Simulation summary

Formula	Space group	Case	experimental value	Method	Remark	Calculated Eg [eV]
MoSeTe	P6_3mc	-	-	PBE+D3(BJ)	-	0.55
LiSrP	P-62m	-	-	GGA-PBE	-	1.55
calcium iodide	Pnnm	-	CaI2 (P-3m1): band gap = 6.0 eV	GW (G₀W₀@PBE)	-	5.79
AlBN2	Amm2	at 2 GPa	-	HSE06@PBE	-	3.90
tetragonal SrHfO3	I4/mcm	-	SrHfO3 (cubic perovskite, Pm-3m): band gap = 6.1 eV	PBE0@PBE	-	6.56
tungsten triselenide	P4/nmm	-	-	HSE	-	0.00
Zr2Ta	P3m1	-	-	GGA-PBEsol	-	0.00
In2O3	P-4m2	-	In2O3 (Ia-3): band gap = 2.61 eV	AM05+U	-	0.00
bismuth chromite	R32	-	BiCrO3 (monoclinic distorted perovskite, C2/c): band gap = 1.4 eV (powder, soft X-ray emission and absorption)	GGA-PBE	-	0.37
Ga4TeSe2S	P3m1	+1% uniaxial strain along [11-20], other dimensions held	-	PBE+D3(BJ)	-	0.33
titanium orthosilicate	Cmmm	-0.8% biaxial strain in the (001) plane	-	HSE	-	2.65
PbMgS2	R3m	-	-	PBE0@PBE	-	2.59
In2B2P3As	R3m	-	-	optB88-vdW	-	0.00
BaSnP2O8	C2/m	-	optical gap = 3.65 eV (UV absorption edge, UV-Vis absorption)	GGA-PBE	-	3.86
Co3Sn2	R-3m	+3% biaxial strain in the (0001) plane	-	GGA-PBEsol	-	0.00
Li2P3	C2/m	at 6 GPa	-	GW (G₀W₀@PBE)	doubtful: the step to a band edge, which was taken from another method's bands, may not hold here	1.26
MgAg6	I4/mmm	+1% uniaxial strain along [100]	-	GGA-PBEsol	-	0.00
WTaS2Se2	Pm	-	-	PBE+D3(BJ)	-	0.00
In5GaTe2Se4	P3m1	-	-	PBE+D3	doubtful: the gap is so narrow that the bands may be crossed or inverted	0.10
w-boron nitride	-	-	BN (hexagonal, P63/mmc): band gap = 6.0 eV (direct)	GW (G₀W₀@PBE)	-	6.72
TiO2-II	Pbcn	-	TiO2 (Pbcn): band gap = 3.18 eV (powder, nanostructure, valence-loss EELS and UV-VIS diffuse reflectance)	PW91	-	2.60
Sr4Bi2O	I4/mmm	-	-	LDA	-	0.82
elpasolite Rb2KGaF6	Fm-3m	-	-	HSE	-	8.08
WNb3	P4/mmm	+0.8% biaxial strain in the (100) plane	-	GGA-PBEsol	-	0.00
wurtzite gallium antimonide	P6_3mc	-	GaSb (P63mc): band gap = 0.84 eV (nanostructure, monochromated valence EELS onset)	PBE+D3(BJ)	doubtful: so small a gap may close between the k-points	0.06
In2Ga2SeTe3	Fmm2	-	-	LDA	-	0.00
lithium tetrabromogallate	Cmmm	-	-	r²SCAN	-	1.51
InB2N2P	P3m1	-	-	r²SCAN	-	0.56
In4Se3S	R3m	-2.4% biaxial strain in the (0001) plane	-	PBE0@PBE	-	1.87
In3V3N8	P-6	-	-	HSE	-	0.94
HfSnO4	Cmmm	-	-	HSE	-	3.85
cadmium sulphide	P6_3mc	-	CdS (hexagonal (greenockite)): band gap = 2.42 eV (direct)	HSE	-	2.11